Calculated properties

NbGa₅ (I4/mmm) was studied in PBE, where its volume equals 17 Å3/atom.
Ti₄MnN₂ (I4/mmm) was studied in r2SCAN, where its volume equals 12 Å3/atom.
Within PBE, FeAsO₄ (iron(III) arsenate) (P3₁21) is found to have a volume of 16 Å3/atom. Measurements on FeAsO4 (P21/c) find a volume of 12.36 Å³/atom (diffraction).
Within r2SCAN, BaAlF5 (P21) is found to have a volume of 13 Å3/atom. As measured, BaAlF5 (P212121) has a volume of 13.55 Å³/atom (diffraction).
Te (tellurium) (R3̄m) was studied in PBE, where its volume equals 33 Å3/atom. Measurements on Te (P3221) find a volume of 33.77 Å³/atom (diffraction).
Within r2SCAN, VO₂ (vanadium(IV) oxide) (Pbca) is found to have a volume of 10 Å3/atom. Measurements on VO2 (P21/c) find a volume of 9.84 Å³/atom (diffraction).
Within r²SCAN+rVV10, PbS (lead sulphide) (I4₁/amd) is found to have a volume of 26 Å3/atom. In the lab, PbS (Fm-3m) shows a volume of 25.98 Å³/atom (200 K, diffraction).
Within r2SCAN, Sc₃MgFe₂Si₄ (Cm) is found to have a volume of 16 Å3/atom.
LaNi₃Rh₂ (P6/mmm) was studied in r2SCAN, where its volume equals 15 Å3/atom.
SmPt₄In (F4̄3m) was studied in r2SCAN, where its volume equals 18 Å3/atom.
LiLuMgTe₃ (R3m) was studied in r²SCAN+rVV10, where its volume equals 29 Å3/atom.
LaRh₂Sn₂ (P4/nmm) was studied in PBE, where its volume equals 22 Å3/atom.